DFT results

W4Na2O13 (P-1) by r²SCAN => mean atomic volume 14 A^3/atom
RhCo2Si (P21/m) by r²SCAN => mean atomic volume 12 A^3/atom
NiBa2Ge2P5 (P1) by r²SCAN => mean atomic volume 24 A^3/atom
Th2AsON (P3m1) by r²SCAN+rVV10 => mean atomic volume 20 A^3/atom
IrLa2CaO6 (P2/c) by r²SCAN => mean atomic volume 15 A^3/atom
FeCuLu2O5 (Pmn21) by r²SCAN+U => mean atomic volume 13 A^3/atom
SnAlAsO4 (P1) by r²SCAN+rVV10 => mean atomic volume 13 A^3/atom
Ga2Ge7 (R-3m) by r²SCAN => mean atomic volume 23 A^3/atom
Cs2CoBr4 (Pnma) by r²SCAN+rVV10 => mean atomic volume 36 A^3/atom
Mg3Mo (P-1) by r²SCAN => mean atomic volume 21 A^3/atom
Sn2TiAs4 (P3m1) by r²SCAN+rVV10 => mean atomic volume 22 A^3/atom
Mn2CuAl3 (C2/m) by r²SCAN => mean atomic volume 14 A^3/atom
ordered Mg0.5Zn0.5FeGe (P4/nmm) by r²SCAN => mean atomic volume 15 A^3/atom
Mn3CuF8 (P1) by r²SCAN+U => mean atomic volume 12 A^3/atom
GaGeBi2 (Pm) by r²SCAN+rVV10 => mean atomic volume 30 A^3/atom
Rb2HgP (P63/mmc) by r²SCAN+rVV10 => mean atomic volume 35 A^3/atom
Pt16B15N10 (P-4), no spin by r²SCAN => mean atomic volume 10 A^3/atom
NiMn3 (Pm-3m) by OFR2 => mean atomic volume 11 A^3/atom
Nb2V10Au3Hg (Pmmm) by PBEsol => mean atomic volume 15 A^3/atom
Zn3Ba2Se5 (Cmc21) by r²SCAN => mean atomic volume 29 A^3/atom
Te2S5 (P212121) by r²SCAN+rVV10 => mean atomic volume 25 A^3/atom
wurtzite LiF by r²SCAN => mean atomic volume 10 A^3/atom [experimental value: LiF (Fm-3m): volume 8.17 Å³/atom (diffraction)]
RuScFeO5 (P2/m) by r²SCAN+U => mean atomic volume 12 A^3/atom
beta-AuSe (C2/m), no spin by r²SCAN+rVV10 => mean atomic volume 23 A^3/atom [experimental value: AuSe (C2/m): volume 23.02 Å³/atom (diffraction)]
AgCrVO4 (P-1) by r²SCAN+U => mean atomic volume 14 A^3/atom
Li4SeO5 (C2/c) by r²SCAN => mean atomic volume 10 A^3/atom
GeRu2O6 (P21/c) by r²SCAN => mean atomic volume 10 A^3/atom
GaCo2BiO5 (P21/c) by r²SCAN+U+rVV10 => mean atomic volume 13 A^3/atom
Bi2Au3Cs3 (C2/c) by r²SCAN => mean atomic volume 42 A^3/atom
InBa3N3 (P4/nmm) by r²SCAN => mean atomic volume 26 A^3/atom
MnB4O7 (Cmcm) by r²SCAN+U => mean atomic volume 8 A^3/atom
TiGa2O4Se (P1) by r²SCAN+U+rVV10 => mean atomic volume 14 A^3/atom